DFT results

Formula & Symmetry & System & Theory & Remark & Atomic volume [Å³ per atom] & experiment \\
\hline
Ca$_4$Zn$_2$N$_2$BiSb & P4/mmm, No. 123 & ordered, space group P4/mmm, 0% unlike pairs & PET-OMAD-S (machine-learned potential) & - & 19.6 & - \\
WAu$_3$ & Pmmn, No. 59 & - & TM & - & 16.6 & - \\
Pt$_3$HgIn$_2$ & P4/mmm, No. 123 & +4.5% equibiaxial strain in (001) & BEEF-vdW & doubtful: it relaxed to a cell whose proportions differ from the given one's by over 8% & 18.7 & - \\
Ti$_2$Si$_2$O$_7$ & C2/m, No. 12 & +0.75% uniaxial deformation along [010] & r²SCAN & doubtful: it relaxed to a cell whose proportions differ from the given one's by over 8% & 11.1 & - \\
CrSi & P213 & -1.5% uniaxial strain along [110] & MACE-MPA-0 (machine-learned potential) & - & 12.4 & unstrained CrSi (P213): volume 12.33 Å³/atom (diffraction) \\
CaSnTeO$_6$ & P312, No. 149 & +3% uniaxial deformation along [1$\bar{1}$00] & GGA-PBEsol & - & 13.6 & - \\
MgCu$_2$O$_3$ & Cmmm, No. 65 & - & r²SCAN & - & 10.3 & MgCu2O3 (Pmmn): volume 9.94 Å³/atom (diffraction) \\
shandite-type Ni$_3$In$_2$Se$_2$ & - & - & TPSS & - & 17.0 & - \\
Au$_7$In$_2$Ga$_2$ & C2/m, No. 12 & P = 15 GPa & GGA-PBEsol & - & 16.7 & - \\
SrB$_2$PbO$_6$ & R$\bar{3}$, No. 148 & - & GGA-PBEsol & - & 12.6 & - \\
hexagonal FeGe & P6/mmm, No. 191 & - & PET-OMat-S (machine-learned potential) & - & 14.4 & FeGe (P213): volume 12.89 Å³/atom (diffraction) \\
ScIrCoB$_2$ & I$\bar{4}$m2, No. 119 & - & HSE & - & 11.2 & - \\
KCuH$_3$ & P6$_3$/mmc, No. 194 & - & r²SCAN & - & 12.8 & - \\
tetragonal rutile VO$_2$ & - & - & r²SCAN & - & 9.8 & volume 9.77 Å³/atom (diffraction) \\
CCl$_3$F$_3$Si & C2/m, No. 12 & P = 3 GPa & r2SCAN+D4 & - & 17.3 & CCl3F3Si (C2/m) at ambient pressure: volume 21.24 Å³/atom (diffraction) \\
Co$_4$Pt$_3$Ni$_3$ & P3m1, No. 156 & - & GGA-PBEsol & - & 12.2 & - \\
CsHI$_2$ & I4/mcm, No. 140 & -1.5% uniaxial deformation along [100] & r²SCAN & - & 42.8 & - \\
NiAg8 & I4/mmm & - & MACE-MPA-0 (machine-learned potential) & - & 17.2 & - \\
fcc Rh & - & - & GGA-PBEsol & - & 13.5 & volume 13.75 Å³/atom (diffraction) \\
TiSeHBr & R3m & - & rev-vdW-DF2 & - & 16.7 & - \\
Ba$_2$FeIr$_4$Ge$_3$ & P$\bar{4}$m2, No. 115 & - & PET-OMat-S (machine-learned potential) & - & 20.1 & - \\
MoB$_3$ & R$\bar{3}$m, No. 166 & - & rMS-RPBEl & - & 8.5 & - \\
NbSn$_2$S$_2$Se$_4$ & P3m1, No. 156 & +2.4% equibiaxial strain in (0001) & SCAN+rVV10 & - & 23.8 & - \\
Y$_3$AsO$_6$ & R$\bar{3}$, No. 148 & - & vdW-DF2 & - & 15.3 & - \\
La$_3$In$_4$Ge$_2$ & C2/m, No. 12 & -3% equibiaxial strain in (001) & GGA-PBEsol & - & 25.2 & - \\
Te2SeSO8 & Cm & -2.4% uniaxial strain along [100] & HSE & - & 15.3 & - \\
K2BaPtO4 & I-4m2 & -1% biaxial strain in the (001) plane & r²SCAN & - & 17.1 & - \\
Cd3SbBr3 & Pm & - & r2SCAN+D3(BJ) & - & 34.5 & - \\
Ga$_4$Al$_2$As$_3$Bi$_3$ & P3m1, No. 156 & - & SG4 & - & 26.9 & - \\
Au$_3$Cu & I4/mmm, No. 139 & - & r²SCAN & - & 16.2 & Au3Cu (Pm-3m): volume 15.76 Å³/atom (diffraction) \\
Al3BAs3Sb & Amm2 & -2% uniaxial strain along [001] & GGA-PBEsol & - & 21.6 & - \\
Co$_5$Pd$_2$Ni$_5$ & C2/m, No. 12 & -1% equibiaxial strain in (010) & EAM (force field) & - & 11.7 & - \\